* ordered In0.5Al0.5Se (Cc, No. 9): DFT (LDA) calculated smallest valence-to-conduction band gap at the same k-point 0.883 eV
* In2AsSb (Pmc21), (110) surface, 3.9 Å film: HSEsol calculated Eg 1.9 eV [experimental value: InAs0.50Sb0.50 (alloy, zinc blende, F-43m): band gap 0.11 eV (film, 5 K, magneto-infrared transmission)]
* SrAgGa6 (P4/mmm, No. 123): PET-OMAD-S (machine-learned potential) bulk modulus 57 GPa
* AlSiTe (R-3m, No. 166): rVV10 calculated Eg 0.8 eV
* D022 NbPd3 (I4/mmm, No. 139), In replacing Nb, sublattice concentration 1/9: DFT-HSE06 substitutional energy -0.3 eV
* YRh2Sn (P4/mmm, No. 123), neutral Sn vacancy defect, 32 atoms per supercell, pure elements as reference: SG4 (remark: doubtful: it includes the strain energy of another functional's geometry) defect formation energy 2.2 eV
* BaSrHfSe4 (Pm, No. 6): DFT-PBEsol mean atomic volume 31 Å³/atom
* Sr3Cu2Zn2Sb4 (P-3m1, No. 164), Li replacing Zn, sublattice concentration 1/6: r2SCAN+D3(BJ)-ATM (remark: doubtful) substitutional energy -0.9 eV